When barium zirconium titanium oxide (Ba$_{4}$Zr$_{3}$TiO$_{12}$) (P4/mmm) is calculated with DFT (r2SCAN) (remark: has imaginary modes; without LO-TO splitting), the highest phonon wavenumber at q = 0 (without LO–TO splitting) is 720 1/cm.
We ran DFT (r2SCAN) on samarium nickel gallium sulfide (Sm$_{3}$NiGaS$_{7}$) (P6$_{3}$) (remark: without LO-TO splitting) and found that its highest phonon wavenumber at q = 0 (without LO–TO splitting) is 385 1/cm.
We ran r²SCAN+rVV10 on NiS$_{2}$F$_{2}$ (P$\bar{1}$) (remark: has imaginary modes; without LO-TO splitting) and found that its highest phonon wavenumber at q = 0 (without LO–TO splitting) is 676 1/cm.
When Zn$_{2}$ScAsO$_{6}$ (C2/c) is calculated with DFT (r2SCAN) (remark: without LO-TO splitting), the highest phonon wavenumber at q = 0 (without LO–TO splitting) is 729 1/cm.
When potassium orthogermanate (K$_{4}$GeO$_{4}$) (P$\bar{1}$) is calculated with DFT (r2SCAN) (remark: without LO-TO splitting), the highest phonon wavenumber at q = 0 (without LO–TO splitting) is 712 1/cm.
We ran DFT (r2SCAN) on calcium triphosphide (CaP$_{3}$) (P$\bar{1}$) (remark: without LO-TO splitting) and found that its highest phonon wavenumber at q = 0 (without LO–TO splitting) is 462 1/cm.
We ran DFT (r2SCAN) on FeCo3 (P4/mmm) (remark: without LO-TO splitting) and found that its highest phonon wavenumber at q = 0 (without LO–TO splitting) is 305 1/cm.
We ran r²SCAN+rVV10 on Al4Sb3As (P-43m) (remark: without LO-TO splitting) and found that its highest phonon wavenumber at q = 0 (without LO–TO splitting) is 359 1/cm.
When manganese indium zirconium selenide (MnInZrSe$_{3}$) (Cmcm) is calculated with DFT (r2SCAN) (remark: has imaginary modes; without LO-TO splitting), the highest phonon wavenumber at q = 0 (without LO–TO splitting) is 258 1/cm.
We ran r²SCAN+U on AlCrW2O8 (P2/c) (remark: without LO-TO splitting) and found that its highest phonon wavenumber at q = 0 (without LO–TO splitting) is 841 1/cm.
When hafnium copper germanide (Hf$_{3}$Cu$_{4}$Ge$_{2}$) (P$\bar{6}$2m) is calculated with DFT (r2SCAN) (remark: without LO-TO splitting), the highest phonon wavenumber at q = 0 (without LO–TO splitting) is 250 1/cm.
We ran DFT (r2SCAN) on CuZn2MnS4 (I-42m) (remark: without LO-TO splitting) and found that its highest phonon wavenumber at q = 0 (without LO–TO splitting) is 332 1/cm.
We ran r²SCAN+U on zinc iron chromium oxide (Zn$_{2}$Fe$_{3}$CrO$_{8}$) (R$\bar{3}$m) (remark: without LO-TO splitting) and found that its highest phonon wavenumber at q = 0 (without LO–TO splitting) is 670 1/cm.
When CuPSe$_{4}$ (C2/c) is calculated with r²SCAN+rVV10 (remark: without LO-TO splitting), the highest phonon wavenumber at q = 0 (without LO–TO splitting) is 472 1/cm.
We ran DFT (r2SCAN) on Mg2RuO4 (P4122) (remark: without LO-TO splitting) and found that its highest phonon wavenumber at q = 0 (without LO–TO splitting) is 697 1/cm.
When cadmium sulfide (CdS) (R3m) is calculated with r²SCAN+rVV10 (remark: without LO-TO splitting), the highest phonon wavenumber at q = 0 (without LO–TO splitting) is 301 1/cm. Measurements on CdS (F-43m) find a highest zone-centre phonon of 246 cm⁻¹ (film, 4.1 nm, 100 K, in situ resonant Raman).